Calculated properties

Compound	Space group	System	measured	Theory	Volume [Å³ per atom]
Hf2Sc3Sb3	Cmcm	-	-	r2SCAN	24.3
Ti2ON2	P1	-	-	r2SCAN	10.5
InSb	-	-	volume = 33.98 Å³/atom (diffraction)	r2SCAN+rVV10	34.7
Nb3InO9	P2_1/m	-	-	r2SCAN+rVV10	11.9
Cu3MnBr6O18	P-1	-	-	r2SCAN	14.1
Ir2MgPr2	Immm	-	-	r2SCAN	22.7
ZnSnN2	P3m1	-	-	r2SCAN	12.2
Al9HfTb2	P4/mmm	-	-	r2SCAN	18.3
NbSn	P63/mmc	-	-	r2SCAN	23.1
Mg4ZnO5	C2/m	-	-	HSE06+D3	9.1
AlInAu2Se4	I-4	-	-	r2SCAN+rVV10	25.5
Sc3Te2Se2	C2/m	-	-	r2SCAN	25.5
Pt2YSi	Pnma	-	-	r2SCAN	17.4
TiLaSbO6	P312	-	-	r2SCANh	13.5
TiTe4	P4/mcc	-	-	r2SCAN	30.2
ScFeLi2Si4O12	C2	-	-	r2SCAN+U	10.8
Ga2CaI6	R-3	-	-	r2SCAN+rVV10	40.3
Ru18Sc26Li9	Cm	-	-	MS2	18.5
TiZr3O	Pm-3m	-	-	r2SCAN	17.9
2-MnP4	-	-	volume = 14.61 Å³/atom (diffraction)	r2SCAN+rVV10	14.4
Cu2SiTe2S	Cmc2_1	-	-	r2SCAN	22.8
Cu2SrAs2	I4/mmm	-	-	r2SCANh	18.8
TiO	Fm-3m	-	volume = 9.89 Å³/atom (diffraction)	r2SCAN	9.9
VAs	P6_3/mmc	NM calculation	-	r2SCAN	15.1